DFT results

HSE06 hybrid DFT run on AlB3Ga4Sb8 (space group Pmm2, #25) finished: computed band gap = 0.41 eV
WC run on NiPt2Ru3 (space group P3m1, #156) finished: computed band gap = 0.00 eV
DFT (PBEsol) run on ZrMn6Ge6 (space group P6/mmm), spins 120° order finished: computed band gap = 0.00 eV
HSEsol run on InSbSe3 (space group Cc) finished: computed band gap = 1.14 eV [measured: InSbSe3 (α, orthorhombic): band gap = 1.1 eV]
DFT (PBEsol) run on Cu2Hf3Si4 (space group C2/m) finished: computed band gap = 0.00 eV
evGW0@PBEsol run on Cs2SiF6 (space group Fm-3m), +2% biaxial strain in the (111) plane finished: computed band gap = 11.37 eV
r2SCAN meta-GGA run on BaGe6Pt2Sr (space group Amm2, #38) finished: computed band gap = 0.00 eV
evGW0@PBEsol run on MgS6Zn5 (space group C222, #21), ε_[001] = -2%, uniaxial finished: computed band gap = 3.70 eV
HSE12s run on Pd3TeSSe4 (space group P3m1) finished: computed band gap = 0.00 eV
PBEsol+DMFT run on NiO4Y2 (space group I4/mmm, #139), using the La2NiO4 cell parameters finished: computed band gap = 1.51 eV
HSE06 hybrid DFT run on Cd4Mg3S2Se5 (space group R3m, #160), under biaxial strain of -1.2% in the (11-20) plane finished: computed band gap = 0.89 eV
HSE06 hybrid DFT run on Cd3SSnTe3 (space group P3m1, #156) finished: computed band gap = 0.46 eV
N12-SX run on PbSnTe2 (space group P4/mmm), -2.25% biaxial strain in the (001) plane finished: computed band gap = 0.20 eV
DFT (PBEsol) run on Sr3V2O8 (strontium orthovanadate) (space group C2, #5), under biaxial strain of -0.8% in the (001) plane finished: computed band gap = 3.62 eV [measured: unstrained Sr3V2O8 (R-3m): optical gap = 3.75 eV (powder, diffuse reflectance edge)]
r2SCAN meta-GGA run on HfNi3PdSb4Zr2 (space group Pm, #6), under biaxial strain of -1.6% in the (001) plane finished: computed band gap = 0.00 eV
HSE06@PBE run on ordered Ga0.75Al0.25N (space group P3m1, #156), ε_[0001] = -1.6%, uniaxial finished: computed band gap = 3.72 eV [measured: Ga0.75Al0.25N (alloy, P63mc): band gap = 3.95 eV (film, 106 nm, 300 K, spectroscopic ellipsometry)]
DFT (PBEsol) run on Zr2N2O (space group I4/mmm), +1% biaxial strain in the (100) plane finished: computed band gap = 1.60 eV
HSE06 hybrid DFT run on HgPb3S6Sn2 (space group C2/m, #12) finished: computed band gap = 0.68 eV
r2SCAN meta-GGA run on Ga2N7Sc3Y2 (space group R3m, #160), under biaxial strain of -1.2% in the (0001) plane finished: computed band gap = 0.78 eV
HSE06 hybrid DFT run on PbTaW2 (space group Ama2, #40) finished: computed band gap = 0.00 eV
DFT-LDA run on F5GeK2NaO (space group I4mm, #107), under biaxial strain of +2.25% in the (110) plane finished: computed band gap = 3.12 eV
DFT-LDA run on AgFeGa2Pt4 (space group P4/mmm, #123) (remark: not the ground state) finished: computed band gap = 0.00 eV
DFT (PBEsol) run on Li10SiP2Se12 (space group P42mc), +0.5% uniaxial strain along [100] finished: computed band gap = 1.25 eV
AM05 run on CN2Nb2V (space group P-3m1, #164) finished: computed band gap = 0.00 eV